DFT results

We ran rVV10 on triclinic C10H8Br2F2N2Pd [P-1] (under 1 GPa) and found that its a is 4.358 Å, its unit-cell parameter b is 7.617 Å, its c is 9.015 Å, its ρ_calc is 2.724 g/cc, its avg. NN distance rNN is 1.309 Å and its min. F–1NN distance is 2.003 Å.
We ran r2SCAN meta-GGA on tetragonal Nb7Cu [I4/mmm] and found that its a is 4.598 Å, its c is 13.12 Å, its ρ_calc is 8.547 g/cc, its avg. NN distance rNN is 2.806 Å, its min. Cu–1NN distance is 2.815 Å and its longest center-to-vertex distance in the Cu coordination polyhedron is 2.815 Å.
When trigonal Pd2In3 [P-3m1] ((0001) biaxial strain, ε = +1.2%) is calculated with r2SCAN meta-GGA, the a is 4.615 Å, the c is 5.525 Å, the ρ_calc is 9.081 g/cc, the avg. NN distance rNN is 2.754 Å, the min. Pd–1NN distance is 2.746 Å and the longest center-to-vertex distance in the Pd coordination polyhedron is 3.125 Å. As measured, unstrained Pd2In3 (D5_13, P-3m1) has a = 4.52, c = 5.49 Å.
When cubic Cs2NaNF6 [Fm-3m] (under 3 GPa) is calculated with HSE06 hybrid DFT, the a is 8.435 Å, the ρ_calc is 4.614 g/cc, the avg. NN distance rNN is 2.106 Å, the min. Cs–1NN distance is 2.997 Å, the longest center-to-vertex distance in the Cs coordination polyhedron is 2.997 Å and the volumetric strain is -6.285 %.
We ran r2SCAN meta-GGA on orthorhombic BaPdSn2 [Cmcm] and found that its a is 4.867 Å, its unit-cell parameter b is 19.58 Å, its c is 4.718 Å, its ρ_calc is 7.109 g/cc and its avg. NN distance rNN is 2.934 Å.
When MgNi4Ga3 [R-3m] (at 2 GPa) is calculated with r2SCAN meta-GGA, the a is 4.089 Å, the c is 20.02 Å, the ρ_calc is 8.043 g/cc, the avg. NN distance rNN is 2.442 Å, the min. Ga–1NN distance is 2.381 Å and the longest center-to-vertex distance in the Ga coordination polyhedron is 2.939 Å.
We ran GGA-PBEsol on MnGe [P213] (+2% biaxial strain in the (111) plane) and found that its a is 4.720 Å, its ρ_calc is 8.065 g/cc, its avg. NN distance rNN is 2.402 Å, its min. Ge–1NN distance is 2.363 Å, its longest center-to-vertex distance in the Ge coordination polyhedron is 2.962 Å and its ε⊥ (normal to the (111) plane) is -1.514 %. In experiments on unstrained MnGe (B20 (FeSi type), P213), a = 4.795 Å (X-ray powder diffraction).
We ran r2SCAN meta-GGA on rhombohedral Ti4IrNi3 [R-3m] ((0001) biaxial strain, ε = +0.8%) and found that its a is 4.295 Å, its c is 20.78 Å, its ρ_calc is 8.400 g/cc, its avg. NN distance rNN is 2.559 Å, its min. Ir–1NN distance is 2.659 Å and its longest center-to-vertex distance in the Ir coordination polyhedron is 2.946 Å.
When tetragonal Ti2MoCo6Al3 [P4/mmm] is calculated with GGA-PBEsol, the a is 2.829 Å, the c is 17.91 Å, the ρ_calc is 7.255 g/cc and the avg. NN distance rNN is 2.473 Å.
When tetragonal TiMoN [I41md] (uniaxial strain ε = +2% along [110]) is calculated with r2SCAN meta-GGA, the a is 4.261 Å, the c is 7.992 Å, the ρ_calc is 7.227 g/cc, the avg. NN distance rNN is 2.064 Å, the min. Ti–1NN distance is 2.054 Å and the longest center-to-vertex distance in the Ti coordination polyhedron is 2.131 Å.
We ran GGA-PBEsol on hcp Ni [P63/mmc] and found that its a is 2.443 Å, its c is 4.020 Å, its ρ_calc is 9.378 g/cc, its avg. NN distance rNN is 2.443 Å, its min. Ni–1NN distance is 2.443 Å and its longest center-to-vertex distance in the Ni coordination polyhedron is 2.456 Å. Measurements on it find a = 2.5, c = 4.09 Å (hexagonal, condensed from nickel vapour). Measurements on Ni (cubic, Fm-3m) find a density of 8.9 g/cm³ (293 K).
We ran r2SCAN meta-GGA on orthorhombic CaLaAuSSe2 [Cmcm] (under 4 GPa) and found that its a is 4.054 Å, its unit-cell parameter b is 13.10 Å, its c is 10.58 Å, its ρ_calc is 6.688 g/cc, its avg. NN distance rNN is 2.673 Å and its min. Au–1NN distance is 2.554 Å.
When monoclinic RuO4 [C2/c] is calculated with HSE06+D3, the a is 9.401 Å, the unit-cell parameter b is 4.517 Å, the c is 8.626 Å, the ρ_calc is 3.346 g/cc, the avg. NN distance rNN is 1.670 Å and the angle β between the conventional lattice vectors a and c is 116.6 degrees. As measured, it has a density of 3.29 g/cm³ (monoclinic, relative density).
When rhombohedral FeBi2PbO6 [R3] is calculated with GGA-PBEsol, the a is 5.724 Å, the c is 29.74 Å, the ρ_calc is 9.174 g/cc and the avg. NN distance rNN is 2.037 Å.
We ran r2SCAN+D3(BJ) on triclinic C4N5S3 [P-1] (under 2 GPa) and found that its a is 4.016 Å, its unit-cell parameter b is 8.182 Å, its c is 9.624 Å, its ρ_calc is 2.399 g/cc, its avg. NN distance rNN is 1.426 Å and its min. S–1NN distance is 1.616 Å. Measurements on C4N5S3 (P-1) find a = 4.446, b = 8.407, c = 9.671 Å (single crystal, 293 K, single-crystal X-ray diffraction, on the paper's own axes).
We ran r2SCAN meta-GGA on B1 HfN (uniaxial strain ε = +2.4% along [111]) and found that its a is 4.541 Å, its ρ_calc is 13.67 g/cc, its avg. NN distance rNN is 2.270 Å, its min. Hf–1NN distance is 2.270 Å, its longest center-to-vertex distance in the Hf coordination polyhedron is 2.270 Å and its average strain perpendicular to the loading direction is -0.706 %. In experiments on unstrained HfN (cubic, Fm-3m), the density is 13.94 g/cm³ (theoretical density). In experiments on unstrained HfN (rock-salt, Fm-3m), a = 4.54 Å.
When tetragonal PbNiBiF [P4/nmm] (uniaxial strain ε = -0.75% along [001]) is calculated with GGA-PBEsol, the a is 3.915 Å, the c is 10.42 Å, the ρ_calc is 10.28 g/cc, the avg. NN distance rNN is 2.556 Å, the min. Pb–1NN distance is 2.521 Å and the longest center-to-vertex distance in the Pb coordination polyhedron is 2.521 Å.
When trigonal RhAgNiAl5 [P3m1] is calculated with r2SCAN meta-GGA, the a is 4.196 Å, the c is 7.910 Å, the ρ_calc is 5.566 g/cc, the avg. NN distance rNN is 2.489 Å, the min. Ni–1NN distance is 2.514 Å and the longest center-to-vertex distance in the Ni coordination polyhedron is 3.122 Å.
We ran HSE06 hybrid DFT on orthorhombic In2Al3As3Sb2 [Imm2] ((001) biaxial strain, ε = +1.5%) and found that its a is 4.325 Å, its unit-cell parameter b is 4.326 Å, its c is 29.74 Å, its ρ_calc is 4.649 g/cc, its avg. NN distance rNN is 2.589 Å and its min. In–1NN distance is 2.654 Å.
When monoclinic YWAs3 [P21/m] ((001) biaxial strain, ε = -0.5%) is calculated with r2SCAN meta-GGA, the a is 7.327 Å, the unit-cell parameter b is 4.256 Å, the c is 10.08 Å, the ρ_calc is 5.516 g/cc, the avg. NN distance rNN is 2.494 Å and the min. W–1NN distance is 2.359 Å.
When tetragonal UIr2Ge2 [I4/mmm] ((001) biaxial strain, ε = +2%) is calculated with GGA-PBEsol (remark: not the ground state), the a is 4.144 Å, the c is 10.17 Å, the ρ_calc is 14.60 g/cc, the avg. NN distance rNN is 2.584 Å, the min. Ge–1NN distance is 2.408 Å and the longest center-to-vertex distance in the Ge coordination polyhedron is 2.467 Å.
When orthorhombic W5Co [Cmmm] (uniaxial strain ε = -1.5% along [100]) is calculated with GGA-PBEsol, the a is 4.285 Å, the unit-cell parameter b is 13.04 Å, the c is 3.187 Å, the ρ_calc is 18.24 g/cc, the avg. NN distance rNN is 2.662 Å and the min. Co–1NN distance is 2.668 Å.
When monoclinic Zr2V2B3 [C2/m] ((010) biaxial strain, ε = +2%) is calculated with r2SCAN meta-GGA, the a is 11.09 Å, the unit-cell parameter b is 3.328 Å, the c is 5.551 Å, the ρ_calc is 5.335 g/cc, the avg. NN distance rNN is 2.198 Å and the min. V–1NN distance is 2.112 Å.
When monoclinic Ag2Te2Se [C2/m] ((001) biaxial strain, ε = -4.5%) is calculated with r2SCAN meta-GGA, the a is 6.940 Å, the unit-cell parameter b is 3.967 Å, the c is 9.487 Å, the ρ_calc is 7.226 g/cc, the avg. NN distance rNN is 2.733 Å and the min. Te–1NN distance is 2.697 Å.
We ran HSE06 hybrid DFT on Ta2SnO6 [C2/c] (-4.5% biaxial strain in the (010) plane) and found that its a is 16.50 Å, its unit-cell parameter b is 5.050 Å, its c is 5.316 Å, its ρ_calc is 8.651 g/cc, its avg. NN distance rNN is 1.922 Å and its min. O–1NN distance is 1.856 Å.
We ran r2SCAN meta-GGA on Nb3Au2 [I4/mmm] (-1% biaxial strain in the (001) plane) and found that its a is 3.366 Å, its c is 15.44 Å, its ρ_calc is 12.77 g/cc, its avg. NN distance rNN is 2.831 Å, its min. Au–1NN distance is 2.831 Å and its longest center-to-vertex distance in the Au coordination polyhedron is 3.366 Å. Experiment gives unstrained Nb3Au2 (I4/mmm) a = 3.38, c = 15.18 Å (diffraction).
We ran r2SCAN meta-GGA on TiNbAl6 [Cmme] (at 8 GPa) and found that its a is 5.310 Å, its unit-cell parameter b is 8.406 Å, its c is 10.62 Å, its ρ_calc is 4.241 g/cc, its avg. NN distance rNN is 2.643 Å and its min. Al–1NN distance is 2.628 Å.
We ran r2SCAN meta-GGA on monoclinic W2Mo2P5As3 [Cm] and found that its a is 15.31 Å, its unit-cell parameter b is 3.215 Å, its c is 10.22 Å, its ρ_calc is 8.315 g/cc, its avg. NN distance rNN is 2.331 Å and its angle β between the conventional lattice vectors a and c is 131.8 degrees.
We ran r2SCAN meta-GGA on monoclinic Zn4TeSSe2 [Cm] (uniaxial strain ε = -1.2% along [010]) and found that its a is 13.27 Å, its unit-cell parameter b is 7.969 Å, its c is 9.645 Å, its ρ_calc is 5.190 g/cc, its avg. NN distance rNN is 2.411 Å and its min. Se–1NN distance is 2.423 Å.
When PuPt2Si2 [P4/nmm] is calculated with GGA-PBEsol (remark: not the ground state), the a is 4.179 Å, the c is 9.782 Å, the ρ_calc is 13.42 g/cc, the avg. NN distance rNN is 2.561 Å, the min. Pu–1NN distance is 3.171 Å and the longest center-to-vertex distance in the Pu coordination polyhedron is 3.262 Å.
When trigonal B4NP2As [P3m1] (under 5 GPa) is calculated with r2SCAN meta-GGA, the a is 3.084 Å, the c is 10.20 Å, the ρ_calc is 3.836 g/cc, the avg. NN distance rNN is 1.822 Å, the min. P–1NN distance is 1.900 Å and the longest center-to-vertex distance in the P coordination polyhedron is 1.959 Å.
We ran r2SCAN meta-GGA on orthorhombic Ta3W3Mo2 [Immm] (uniaxial strain ε = +1.2% along [001]) and found that its a is 3.198 Å, its unit-cell parameter b is 4.529 Å, its c is 18.31 Å, its ρ_calc is 16.11 g/cc, its avg. NN distance rNN is 2.740 Å and its min. Ta–1NN distance is 2.772 Å.